First-principles data

compound & space group & system & theory & remark & computed E$_g$^dir [eV] & expt. \\
\hline
Ag$_2$S$_4$SnSr & I222 & uniaxially strained by -0.8% along [010] & DFT (PBEsol) & doubtful: the gap is so narrow that the bands may be crossed or inverted & 0.589 & - \\
Sr$_3$AsClBr$_2$ & #123 & +1% biaxial strain in the (001) plane & LAK & - & 1.997 & - \\
CaAgAsS4 & I-4 & - & DFT (PBEsol) & - & 1.517 & - \\
BaO$_3$Ti & Amm2 & - & GW (G0W0@PBE) & - & 4.320 & BaO3Ti (P4mm): smallest direct gap = 3.05 eV (298 K, optical absorption) \\
Cd2PbS3 & P-3m1 & - & B3PW91 & - & 2.301 & - \\
PbSnS3 & P4/mbm & - & vdW-DF3-opt2 & doubtful: the gap is so narrow that the bands may be crossed or inverted & 0.528 & PbSnS3 (orthorhombic, Pnma): band gap = 1.05 eV \\
ScAlO3 & R-3 & - & SCAN & - & 5.148 & - \\
Ca$_3$OSi & Imma & (010) biaxial strain, ε = -1.5% & HSE03 & - & 0.324 & unstrained Ca3OSi (Imma): band gap = 0.87 eV (powder, diffuse reflectance) \\